Calculated properties

According to PET-MAD-S 1.6 (machine-learned potential), BaPdLiIn in R3m has a bulk modulus of 36 GPa.

According to DFT-PBEsol, CrIr2 in C2/m has a bulk modulus of 332 GPa.

According to DFT-PBEsol, MgCuTeF in P4/nmm has a bulk modulus of 72 GPa.

Experimentally, TiAl3 (I4/mmm) has a bulk modulus of 97 GPa (ultrasonic pulse echo). At the DFT-PBEsol level, L12 titanium trialuminide shows a bulk modulus of 112 GPa.

According to MACE-MPA-0 (machine-learned potential), BiScS3 in P21/m has a bulk modulus of 34 GPa.

At the MACE-MPA-0 (machine-learned potential) level, NiPt3Au4 in R-3m shows a bulk modulus of 181 GPa.

According to PET-OMat-S+D3(BJ) (machine-learned potential), CuGa3P2Te2 in P-4m2 has a bulk modulus of 67 GPa.

At the DFT-PBEsol level, HgMg4Se4Te in Imm2 shows a bulk modulus of 45 GPa.

At the DFT-PBEsol level, Sc4Ir3 in R-3m shows a bulk modulus of 139 GPa.

At the PET-OMat-S (machine-learned potential) level, calcium thioaluminate (CaAl2S4) in Cccm shows a bulk modulus of 39 GPa.

According to DFT-PBEsol, Ag2CdO4 in I41/a has a bulk modulus of 120 GPa.

At the BEEF-vdW level, Te2P2S in R-3m shows a bulk modulus of 30 GPa.

According to PET-MAD-S 1.6 (machine-learned potential), Ba4ClF7 in Pm has a bulk modulus of 34 GPa.

According to rVV10, Zn4SeS2Te in Pmm2 has a bulk modulus of 27 GPa.

At the DFT-PBEsol level, Cd4LaY in F-43m shows a bulk modulus of 64 GPa.

According to BEEF-vdW, Nb3Zn in Pm-3n has a bulk modulus of 157 GPa.

At the PET-MAD-S 1.6 (machine-learned potential) level, Si2CSn in Fmm2 shows a bulk modulus of 100 GPa.

At the DFT-PBEsol level, HfTiNbAu in P4mm shows a bulk modulus of 151 GPa.

According to PET-OMat-S (machine-learned potential), ScZnGaO4 in Imma has a bulk modulus of 153 GPa.

At the PET-OMAD-S (machine-learned potential) level, Ba2SeH2 in I4/mmm shows a bulk modulus of 36 GPa.

According to DFT-PBEsol, Hg5S2Se3 in R3m has a bulk modulus of 54 GPa.

At the DFT-PBEsol level, NaNb3O8 in C2/c shows a bulk modulus of 105 GPa.

At the PET-OMat-S (machine-learned potential) level, ZrPtRuZn in F-43m shows a bulk modulus of 176 GPa.

According to DFT-PBEsol, Ga2Al2PSbAs2 in Fmm2 has a bulk modulus of 69 GPa.